Formula	Space group	Case	Method	Remark	Result	measured
Ga2S2Te	I41md	-	GGA-PBEsol	-	theoretical largest spacing between adjacent energy levels near the Fermi level 1.980 eV; theoretical energy of the lowest unoccupied state relative to the highest occupied state 1.980 eV	-
TaIr	I4$_1$/amd	Ti$_{Ta}$ defect, sublattice concentration 1/18	r²SCAN	-	substitution energy -0.60 eV	-
SrZn$_2$Al$_6$	P4/mmm	-	HSE03	doubtful	N(E) within ~0.4 eV of E$_F$ 0.364 states/eV per atom	-
Zr2InS4	P2/m	neutral S vacancy (site 1 of 2), 28-atom cell	MS1	-	N(E) within ~0.4 eV of E$_F$ 0.385 states/eV per atom	-
Hf$_2$TaNbGe$_2$	Immm	(001) surface, 22.0 Å thick film	r²SCAN	-	N(E) within ~0.2 eV of E$_F$ 0.504 states/eV per atom	-
SrCa$_2$As$_2$	P-3m1	Mg$_{Ca}$ defect, sublattice concentration 1/12	vdW-DF-cx	doubtful: it includes the strain energy of another functional's geometry	substitution energy 0.74 eV	-
Pb2CdSTe2	P-3m1	(11-20) surface, 10.8 Å film	HSEsol	-	ionisation energy 5.11 eV	-
Zr$_2$InN	P2$_1$/m	-	mBEEF	-	N(E) within ~0.4 eV of E$_F$ 0.511 states/eV per atom	-
ordered InP$_{0.625}$Sb$_{0.375}$	P1	Te$_{Sb}$ defect (site 1 of 3), sublattice concentration 1/6	r²SCAN	-	lattice constant a 4.369 Å; lattice parameter b 7.578 Å; lattice parameter c 14.43 Å; average nearest-neighbor distance at the 4-coordinate dopant site 2.896 Å; relative variation of the volume per atom 1.040 %	-
Ag2Zn2Sn	P4/mbm	(100) surface, 3.9 Å film	vdW-DF3-opt1	doubtful: it includes the strain energy of another functional's geometry	specific surface energy 0.88 J m-2	-
D024 TiPt3	P63/mmc	Pb substituting for Pt (site 1 of 2), 1 in 24	HSE	-	substitution energy 3.04 eV	-
SrMgZnCuSi2	C2/m	-	GGA-PBEsol	-	mean Zn–neighbor distance (3 nearest neighbors) 2.453 Å; mean Cu–neighbor distance (3 nearest neighbors) 2.394 Å	-
Ca$_4$IrCu	C2/c	neutral Ca$_{Cu}$ defect, 24-atom supercell, elemental reference states	DFT-LDA	doubtful: it includes the strain energy of another functional's geometry	E$_f$ 0.73 eV	-
Cs$_2$Rb$_2$Cd$_4$SbAs$_3$	I4mm	-	vdW-DF-cx	doubtful: it includes the strain energy of another functional's geometry	energy relative to the composition-weighted average of CsRbCd$_2$Sb$_2$ and CsRbCd$_2$As$_2$ in their P4mm forms 10.46 meV atom⁻¹	-
CdHg5S2Te4	P3m1	Sb substituting for Te (site 3 of 4), 1 in 12	GGA-PBEsol	-	substitution energy 0.83 eV	-
ZrIrPtZn	I-4m2	-	r²SCAN	-	lattice constant a 4.141 Å; lattice parameter c 7.428 Å	-
PbMn$_2$I$_6$	C2/m	2D sheet, 2 layers thick	r2SCAN+rVV10	-	ionisation energy 6.08 eV	-
Tl2Te3	C2/c	-	GGA-PBEsol	-	average volume per atom 31.6 Å3/atom	Tl2Te3 (Cc): volume 32.91 Å³/atom (diffraction)
PdGaAl	I4mm	(100) surface, 10.0 Å thick film	r²SCAN	-	average distance from each atom to its closest neighbor 2.576 Å; slab thickness between the outermost nuclei 8.499 Å; separation of the closest pair of atoms 2.527 Å	-
orthorhombic CrB	-	-	r²SCAN	-	average volume per atom 8.2 Å3/atom	volume 8.55 Å³/atom (diffraction)
BeP2	P21/c	-	PBEsol+D3(BJ)	-	theoretical lowest direct band-gap energy E$_{dir}$ 0.976 eV	-
Ta$_3$NbTi$_2$C$_6$	P3m1	neutral v$_{Ta}$ defect (site 1 of 3), 48-atom supercell, elemental reference states	PET-OMAD-S (machine-learned potential)	-	E$_f$ 4.84 eV	-
Ba$_2$HfS$_2$Se$_2$	I4/mmm	(100) surface, 7.4 Å thick film	GGA-PBEsol	-	electron affinity (EA) 3.42 eV	-
Cr$_2$Cu$_2$SbS$_6$	C2/m	-	r²SCAN	-	bulk modulus B 61 GPa	-
MgZn6S7	R3m	N substituting for S (site 7 of 7), 1 in 21	r2SCAN+D4	doubtful: the moment doesn't fit the electron count, so bands are partly filled on this k-mesh	net μ$_{spin}$ per cell 0.582 Bohr magnetons; max. atomic spin moment m$_s$ 0.199 Bohr magnetons	-
hcp Au	P6$_3$/mmc	(11-20) surface, 4.3 Å thick film	r²SCAN	doubtful	N(E) within ~0.2 eV of E$_F$ 0.357 states/eV per atom	-
Hf$_3$Pd$_2$In$_3$	P-62m	(10-10) surface, 12.9 Å thick film	GGA-PBEsol	-	E$_{vac}$ − E$_F$ 4.19 eV	-
IrAl$_3$	P4$_2$/mnm	(100) surface, 6.5 Å thick film	r²SCAN	-	specific surface energy 1.99 J m-2	-
Pt$_3$Au	Pmmm	(110) surface, 4.6 Å thick film	r²SCAN	-	E$_{vac}$ − E$_F$ 5.64 eV	-
Y$_2$Pt$_2$In$_3$	C2/m	(001) surface, 13.6 Å thick film	GGA-PBEsol	-	N(E) within ~0.2 eV of E$_F$ 0.560 states/eV per atom	-
wadsleyite (Mg$_2$SiO$_4$)	-	Ti$_{Mg}$ defect (site 1 of 3), sublattice concentration 1/8	GGA-PBEsol	-	theoretical largest spacing between adjacent energy levels near the Fermi level 3.780 eV; theoretical energy of the lowest unoccupied state relative to the highest occupied state 0.000 eV	undoped Mg2SiO4 (forsterite, Pnma): band gap 7.8 eV
Pb2RuBiO6	P21/c	(001) surface, 16.6 Å film	HSE	not the ground state	max. atomic spin moment m$_s$ 1.698 Bohr magnetons	-